Computed values

According to AM05+SOC, ordered NaIn0.5Ga0.5S2 (space group I-4, #82) (at the lattice parameters of Na2InGaSe4) has a calculated minimum direct band gap of 1.976 eV. Experimentally, unstrained PtIn2 (Fm-3m) has a volume of 21.37 Å³/atom (diffraction). At the PET-OMAD-S (machine-learned potential) level, damiaoite (PtIn2) (under biaxial strain of -2.4% in the (111) plane) shows a volume per atom of 21.2 Å^3/atom. At the r2SCAN level, ScHfN2 (space group P4/mmm, #123) shows an ab-plane ρ × λ of 10.45 10⁻¹⁶ Ω m² and a ρ0 × λ (∥ c) of 11.12 10⁻¹⁶ Ω m². Experiment gives AlPS4 (P222) a volume of 23.99 Å³/atom (diffraction). At the HSE06+D3 level, aluminum thiophosphate (space group I222, #23) shows a volume per atom of 26.1 Å^3/atom. According to AM05, CsLiHfBr4Cl2 (space group C2) has a formation energy from the elements of -1.70 eV atom⁻¹. At the HISS level, CuNiGe3O8 (space group Cm) (-0.75% biaxial strain in the (100) plane) shows a volume per atom of 10.0 Å^3/atom. At the PBEsol+DMFT level, Ta2VCo3 (space group R-3m, #166) shows a calculated band gap of 0.00 eV. In experiments on BeSe (F-43m) at ambient pressure, the electronic permittivity is 6.1. According to SOGGA11, zinc-blende beryllium selenide (at 10 GPa) has a direction-averaged optical dielectric constant of 6.407, a directionally averaged long-wavelength refractive index of 2.531 and an optical anisotropy Δn (ne − no) of 0.000. Measurements on SiC (4H, P63mc) at ambient pressure find a = 3.081, c = 10.085 Å and a density of 3.16 g/cm³. According to r2SCAN, 4H-SiC (space group P63mc) (at 7.5 GPa) has a unit cell dimension a of 3.045 Å, a length of lattice vector c of 9.969 Å, a density of 3.326 g/cm^3, an average nearest-neighbour interatomic distance of 1.865 Å, a distance from silicon to the closest atom in its first coordination shell of 1.863 Å and a longest Si–neighbour distance in the first coordination sphere of 1.874 Å. According to r2SCAN+SOC, LuAl (space group Pm-3m, #221) has a formation energy from the elements of -0.43 eV atom⁻¹. According to r2SCAN, BeCu2SnSe4 (space group I-42m, #121) (at the lattice parameters of BeCu2SnS4) has an average nearest-neighbour interatomic distance of 2.208 Å and a mean Se-site bond distance (CN = 4) of 2.291 Å. At the HSEsol level, LiSr2AgO4 (space group P4/mmm, #123) shows a compression modulus of 102 GPa. At the HSE06 level, B1 niobium carbide (under biaxial strain of +1% in the (110) plane) shows a density of states within about 0.2 eV of the Fermi energy of 0.298 states/eV per atom, a ⟨vF⟩ of 9.886 10⁵ m/s, an energy relative to the unstrained structure of 4.123 meV per atom and an average in-plane normal stress (+ tensile, − compressive) of 6.247 GPa. According to r2SCAN+D3(BJ), KMgCdInSe2S2 (space group C2, #5) has a volume per atom of 27.3 Å^3/atom. According to PBEsol, CaMg2CdO4 (space group Cmmm, #65) (under biaxial strain of +1.5% in the (001) plane) has an εs of 69.7. According to CHGNet 0.3.0 (machine-learned potential), BaSi6N8O (space group Imm2) (-2.4% biaxial strain in the (001) plane) has an energy relative to the unstrained structure of 14.18 meV per atom and an average in-plane normal stress (+ tensile, − compressive) of -7.926 GPa. According to PBEsol, CuZn2Si (space group Pmm2) has a lowest zone-center optical phonon frequency (negative if imaginary) of 65.98 cm⁻¹. According to HSE06, ordered Ta0.5Nb0.5W3 (space group Cmmm, #65) (remark: doubtful: it includes the strain energy of another functional's geometry) has a formation energy from the elements of -0.08 eV atom⁻¹. In the lab, unstrained Ge (4-layer polytype, P63/mmc) shows a highest zone-centre phonon of 299 cm⁻¹ (powder, Raman). At the LDA level, lonsdaleite germanium (+2% strain along [1-100], no Poisson relaxation) (remark: without LO-TO splitting) shows a maximum zone-center phonon frequency (no LO-TO splitting) of 289 cm⁻¹. According to GW (G0W0@r2SCAN), Rb3NbSeTe3 (space group R3m, #160) (under biaxial strain of -2.4% in the (0001) plane) has a calculated band gap of 2.57 eV. When HfN (cubic, Fm-3m) is measured, the density is 13.8 g/cm³ (298 K). According to r2SCAN, hafnium nitride (space group P63/mmc, #194) has a density of 13.76 g/cm^3, an average nearest-neighbour interatomic distance of 2.266 Å, a unit cell dimension a of 3.143 Å, a length of lattice vector c of 5.431 Å and a mean nearest-neighbour (NN) distance of hafnium for a coordination number of 6 of 2.266 Å. According to PBEsol, ordered Cs0.5K0.5LiTe (space group P4mm, #99) has an electron band mass of 0.25 m_0. At the r2SCAN level, Sc2Ag3 (space group I4/mmm) (remark: doubtful) shows a ρph(300 K) in the ab plane of 23.31 micro-ohm cm. At the HSE06 level, RbLi2As (space group Fm-3m, #225) shows a formation energy from the elements of -0.43 eV atom⁻¹. At the HSE06 level, In3Al2AsSb4 (space group R3m) (-1.5% biaxial strain in the (0001) plane, other dimensions held) shows a calculated minimum direct band gap of 0.407 eV. According to LDA, H6O2ICl (space group R3m) (remark: doubtful: it relaxed to a cell whose proportions differ from the given one's by over 8%) has a directionally averaged hole effective mass (harmonic mean) of 1.643 m_0, a Voigt–Reuss–Hill shear modulus of 8.50 GPa, a modulus of elasticity (Hill average) of 21.85 GPa, an elastic stiffness c11 of 43.99 GPa, an elastic stiffness c12 of 19.60 GPa and an elastic stiffness c13 of 12.18 GPa. Experiment gives HgGa2S4 (I-4) a density of 5 g/cm³ (defect chalcopyrite) and a = 5.49 Å. According to r2SCAN, defect chalcopyrite mercury thiogallate has a density of 4.857 g/cm^3, an average nearest-neighbour interatomic distance of 2.327 Å, a unit cell dimension a of 5.586 Å, a length of lattice vector c of 10.26 Å and a mean Hg-site bond distance (CN = 4) of 2.564 Å. At the PBEsol level, ZnGaPO (space group Pca21, #29) shows a directionally averaged hole effective mass (harmonic mean) of 1.257 m_0, a Voigt–Reuss–Hill shear modulus of 44.12 GPa, a modulus of elasticity (Hill average) of 115.3 GPa, a Hill-averaged Poisson ratio of 0.307 and a longitudinal wave velocity of the polycrystalline aggregate of 5.696 km s⁻¹. According to r2SCAN, ordered Sc0.5In0.25Al0.25N (space group P3m1, #156) (at 8 GPa) has a relative volume change of -9.257 %. At the mBEEF level, TiNb2Mo3 (space group Cmmm) shows a volume per atom of 16.1 Å^3/atom. At the r2SCAN+D3(BJ) level, TaPt2SSe5 (space group P3m1, #156) (at 1 GPa) shows a lowest zone-center optical phonon frequency (negative if imaginary) of 23.76 cm⁻¹. According to r2SCAN, La2ZnCd3 (space group P-6m2) has a volume per atom of 25.8 Å^3/atom.